Computed values

| crystal | space group | case | method | remark | result | observed |
|---|---|---|---|---|---|---|
| (001)-oriented Ir4InSe8 surface | F-43m, cubic | slab thickness = 15.9 Å | PBEsol | - | density of electronic states g(E) within roughly 0.2 eV on either side of the Fermi level 0.475 states/eV per atom | - |
| IrBi2 | C2/m | (110) surface, 7.8 Å film | TM | - | density of electronic states g(E) within roughly 0.2 eV on either side of the Fermi level 0.575 states/eV per atom | - |
| Sr2MgAu | - | film, in (110) orientation,, roughly 8 angstroms thick, using the ordered phase's crystallographic axes, outermost gold atoms replaced by platinum | WC | doubtful | density of electronic states g(E) within roughly 0.2 eV on either side of the Fermi level 0.699 states/eV per atom | - |
| RbCo2Se2 | I4/mmm, tetragonal | - | HSE06 | - | density of electronic states g(E) within roughly 0.2 eV on either side of the Fermi level 0.260 states/eV per atom; spin polarization near the Fermi level -37.03 %; largest atomic spin magnetic moment 2.259 Bohr magnetons | ordered moment = 0.59 μB (single crystal, for Co, SQUID-VSM magnetisation) |
| (110)-oriented Nb5W3 surface | P4/mmm, tetragonal | slab thickness = 11.4 Å | rev-vdW-DF2 | - | density of electronic states g(E) within roughly 0.2 eV on either side of the Fermi level 0.989 states/eV per atom | - |
| (001)-oriented LaPd4Sn6 surface | I-42m, tetragonal | slab thickness = 15.0 Å | HSE06 | - | density of electronic states g(E) within roughly 0.2 eV on either side of the Fermi level 0.357 states/eV per atom | - |
| Ti2VC3 | I4/mmm, tetragonal | - | r²SCAN | - | density of electronic states g(E) within roughly 0.2 eV on either side of the Fermi level 0.339 states/eV per atom | - |
| (11-20)-oriented AgCu3 surface | R-3m, rhombohedral | slab thickness = 5.3 Å | PBEsol | - | density of electronic states g(E) within roughly 0.2 eV on either side of the Fermi level 0.352 states/eV per atom | - |
| TiW2 | I4/mmm | (001) surface, 4.7 Å film | r²SCAN | - | density of electronic states g(E) within roughly 0.2 eV on either side of the Fermi level 0.931 states/eV per atom | - |
| (100)-oriented Zr2Pt2Ga surface | C2/c, monoclinic | slab thickness = 17.7 Å | HSEsol | - | density of electronic states g(E) within roughly 0.2 eV on either side of the Fermi level 0.591 states/eV per atom | - |
| ScAgZn2 | Fm-3m | - | PBEsol | - | density of electronic states g(E) within roughly 0.2 eV on either side of the Fermi level 0.366 states/eV per atom; mean carrier speed at the Fermi energy 5.958 10⁵ m/s | - |
| NbV4Fe5 | P4/mmm | - | OFR2 | - | density of electronic states g(E) within roughly 0.2 eV on either side of the Fermi level 0.900 states/eV per atom; spin polarization near the Fermi level 57.01 %; largest atomic spin magnetic moment 1.171 Bohr magnetons | - |
| (110)-oriented Ti2TaIr surface | P4/mmm, tetragonal | slab thickness = 8.7 Å | WC | - | density of electronic states g(E) within roughly 0.2 eV on either side of the Fermi level 0.969 states/eV per atom | - |
| (10-10)-oriented Zr3NiCu2Al3 surface | P-62m, hexagonal | slab thickness = 5.6 Å | r²SCAN | - | density of electronic states g(E) within roughly 0.2 eV on either side of the Fermi level 0.941 states/eV per atom | - |
| (100)-oriented VCoNi2Si5 surface | Imm2, orthorhombic | slab thickness = 7.6 Å | vdW-DF3-opt2 | - | density of electronic states g(E) within roughly 0.2 eV on either side of the Fermi level 0.375 states/eV per atom | - |
| (110)-oriented HfZr4Zn surface | P4/mmm, tetragonal | slab thickness = 8.9 Å | r2SCAN+SOC | - | density of electronic states g(E) within roughly 0.2 eV on either side of the Fermi level 1.519 states/eV per atom | - |